First-principles data

formula & symmetry & case & lab value & method & remark & result \\
\hline
MoSeTe & P63mc & - & - & PBE+D3(BJ) & - & hole mass (harmonic mean over directions) 1.091 m_e; shear modulus (Hill average) 41.40 GPa; Young's modulus (Hill average) 98.71 GPa; elastic constant C11 159.2 GPa; elastic constant C12 34.42 GPa \\
2H-tungsten(IV) selenide & - & uniaxially strained by -1% along [1-100] & WSe2 (monolayer, P63/mmc): hole mass = 0.45 m_e (monolayer, temperature dependence of Shubnikov-de Haas oscillation amplitude) & optB88-vdW & - & hole mass (harmonic mean over directions) 0.829 m_e \\
lutetium orthoniobate (LuNbO4) & P-4m2 & - & - & DFT (LDA) & - & hole mass (harmonic mean over directions) 1.432 m_e \\
ordered Al0.75Ga0.25P & P-43m & (111)-plane biaxial strain: +1.6% & - & r2SCAN+D4 & - & hole mass (harmonic mean over directions) 0.329 m_e \\
WMoSe2Te2 & Imm2 & uniaxial strain ∥ [001]: +3%, transverse dimensions constant & - & DFT-PBE & - & hole mass (harmonic mean over directions) 1.034 m_e \\
ScCu4In3O8 & C2/m & (001)-plane biaxial strain: -0.8% & - & DFT-PBE & doubtful & hole mass (harmonic mean over directions) 3.493 m_e \\
ordered Hf0.5Zr0.5O2 & P21/m & - & - & DFT-PBEsol & doubtful & hole mass (harmonic mean over directions) 1.835 m_e \\
Pb3Zr2O7 & I4/mmm & at 12 GPa & - & revPBE & - & hole mass (harmonic mean over directions) 0.527 m_e \\
HfSiC2 & P63mc & - & - & LAK & - & hole mass (harmonic mean over directions) 1.202 m_e \\
Pb2SbNbO6 & Pmm2 & - & - & DFT-PBEsol & doubtful & hole mass (harmonic mean over directions) 1.576 m_e \\
ZnPdO2 & Pmna & +2% (010) biaxial strain, out-of-plane dimension fixed & - & DFT-PBE & - & hole mass (harmonic mean over directions) 1.278 m_e; energy relative to the unstrained cell 10.13 meV/atom; mean in-plane stress, positive in tension 6.440 GPa \\
BaCaTi2O6 & Pm & - & - & RPBE & - & hole mass (harmonic mean over directions) 1.213 m_e \\